Simulation summary

MgMnAu2 (space group #123), (1 1 0) surface plane, thickness t = 11.3 Å; DFT-HSE06; work function 4.23 eV
CrRh8 (space group #139), (1 1 0) surface plane, thickness t = 11.3 Å; DFT-HSE06; work function 4.87 eV
HfTiZnGa (space group #119), (1 0 0) surface plane, thickness t = 4.1 Å; DFT-PBEsol; work function 3.85 eV
Y2CuGa (space group #123), (1 1 0) surface plane, thickness t = 7.3 Å; mBEEF; work function 3.51 eV
SrMnNiGe2 (space group #119), (1 0 0) surface plane, thickness t = 4.1 Å; HSE12s (remark: doubtful); work function 3.07 eV
SrMg2Y (space group #123), (1 1 0) surface plane, thickness t = 13.9 Å; optB88-vdW; work function 2.30 eV
TiPt3 (space group #139), (1 0 0) surface plane, thickness t = 7.8 Å; HISS; work function 4.76 eV [measured: TiPt3 (Pm-3m): work function = 5.02 eV (single crystal, (111) face, ultraviolet photoelectron spectroscopy)]
Ni2As (space group #225), (1 1 1) surface plane, thickness t = 15.6 Å; SOGGA; work function 4.72 eV
BaRhZn2 (space group #160), (11-20) surface plane, thickness t = 4.4 Å; DFT-PBEsol; work function 2.86 eV
Ni3Si4 (space group R-3m), (11-20) surface, 9.0 Å film; MVS; work function 5.02 eV
PdHg (space group #198), (0 0 1) surface plane, thickness t = 10.4 Å; DFT-HSE06; work function 4.54 eV
NbSn2S6 (space group #148), sheet, 2 monolayers; r2SCAN+D3(BJ) (remark: doubtful: the cells may differ in a second way, such as a distortion that only some of them made, so their differences needn't come from the stated change); work function 6.00 eV